Computed values

CsGaTe2 (C2)
functional: DFT (PBEsol)
hole mass (harmonic mean over directions): 0.540 m_e
shear modulus (Hill average): 4.29 GPa
Young's modulus (Hill average): 11.28 GPa
Poisson's ratio (Hill average): 0.316
longitudinal speed of sound in a polycrystal: 1.954 km/s

CsSnSb (P3m1)
functional: TM
remark: doubtful: the gap is so narrow that the bands may be inverted
hole mass (harmonic mean over directions): 0.184 m_e

KAuCl2 (P63/mmc)
functional: DFT (PBEsol)
remark: doubtful
hole mass (harmonic mean over directions): 2.053 m_e

tetragonal B2PN (I-42d)
functional: r2SCAN meta-GGA
hole mass (harmonic mean over directions): 0.822 m_e
shear modulus (Hill average): 236.5 GPa
Young's modulus (Hill average): 535.7 GPa
elastic constant C11: 511.6 GPa
elastic constant C12: 110.5 GPa

monoclinic Cu2AlGaSe2Te2 (C2)
functional: HSEsol+SOC
hole mass (harmonic mean over directions): 0.242 m_e
shear modulus (Hill average): 29.16 GPa
Young's modulus (Hill average): 75.93 GPa
highest zone-centre vibration of the computed cell: 342.6 cm⁻¹
energy of mixing from CuAlSeTe and CuGaSeTe in the I212121 structure: 0.750 meV/atom
Poisson's ratio (Hill average): 0.302

Ga4AlP2Sb3 (Cm)
functional: rev-vdW-DF2
hole mass (harmonic mean over directions): 0.091 m_e

monoclinic Zn3BiClI2 (Pm)
functional: LMBJ
hole mass (harmonic mean over directions): 0.260 m_e

monoclinic Ca3PF3 (P21/m)
functional: GAM
remark: doubtful
hole mass (harmonic mean over directions): 1.100 m_e

Cs2HgPbCl6 (Fm-3m)
functional: DFT (PBEsol)
hole mass (harmonic mean over directions): 0.453 m_e
shear modulus (Hill average): 9.04 GPa
Young's modulus (Hill average): 24.63 GPa
elastic constant C11: 49.28 GPa
elastic constant C12: 19.94 GPa

MgSbO3 (R-3)
functional: r2SCAN meta-GGA
hole mass (harmonic mean over directions): 1.933 m_e

tetragonal silver cadmium zirconium oxide Ag2CdZrO4 (I-4)
functional: r2SCAN meta-GGA
hole mass (harmonic mean over directions): 2.351 m_e

tetragonal SrHN (I4mm)
functional: r2SCAN meta-GGA
hole mass (harmonic mean over directions): 0.889 m_e

orthorhombic magnesium beryllium carbide Mg3BeC8 (Immm)
functional: r2SCAN+rVV10
remark: doubtful
hole mass (harmonic mean over directions): 1.382 m_e

triclinic CdGa2S3Se (P1)
functional: SOGGA
hole mass (harmonic mean over directions): 0.413 m_e

Ba4BiCl5 (Immm)
functional: vdW-DF-C09
hole mass (harmonic mean over directions): 0.454 m_e

tetragonal cesium thallium chloride Cs2TlCl5 (I4mm)
functional: HLE16
hole mass (harmonic mean over directions): 3.301 m_e

cubic TiIrBi intermetallic (F-43m)
functional: AM05
hole mass (harmonic mean over directions): 0.340 m_e

trigonal TiSi5C6 (P3m1)
functional: DFT (PBEsol)
hole mass (harmonic mean over directions): 0.779 m_e
shear modulus (Hill average): 85.57 GPa
Young's modulus (Hill average): 226.1 GPa
elastic constant C11: 442.3 GPa
elastic constant C12: 112.8 GPa

tetragonal zinc diphosphide (I4122)
functional: DFT (PBEsol)
hole mass (harmonic mean over directions): 0.246 m_e
shear modulus (Hill average): 41.71 GPa
Young's modulus (Hill average): 103.7 GPa
elastic constant C11: 88.81 GPa
elastic constant C12: 57.71 GPa
experiment: ZnP2 (P21/c): hole mass = 4.27 m_e (along a, exciton reflectivity and transmission spectra); ZnP2 (P43212): shear modulus = 39.3 GPa (by ultrasound, on a single crystal)

rhombohedral BiSnSbTe4 (R3m)
functional: r2SCAN+rVV10
hole mass (harmonic mean over directions): 0.119 m_e

cubic CaZrRhAl intermetallic (F-43m)
functional: mBJ
hole mass (harmonic mean over directions): 0.438 m_e

tetragonal yttrium hafnium tantalum oxide YHfTaO6 (P42nm)
functional: r2SCAN meta-GGA
hole mass (harmonic mean over directions): 2.370 m_e

orthorhombic Cs2La2ZnCdSe6 (Amm2)
functional: r2SCAN+D4
hole mass (harmonic mean over directions): 0.724 m_e

ScHBrI (P63mc)
functional: r2SCAN+rVV10
hole mass (harmonic mean over directions): 0.825 m_e